{"formula": "anatase TiO₂", "case": "at 3 gigapascals", "xc": "DFT-PBE", "V/N [A^3/atom]": 12, "measured": "TiO2 (I41/amd) at ambient pressure: volume 11.17 Å³/atom (diffraction)"}
{"formula": "β-FeB", "case": "spin-paired calculation", "xc": "revPBE", "V/N [A^3/atom]": 8, "measured": "FeB (Pnma): volume 8.23 Å³/atom (300 K, diffraction)"}
{"formula": "Ag2CoF5", "sg": "C2/c", "xc": "PBE+U", "V/N [A^3/atom]": 14}
{"formula": "cubic BaSnN₃", "sg": "Pm-3m", "case": "at 3 gigapascals", "xc": "DFT-PBE", "V/N [A^3/atom]": 15}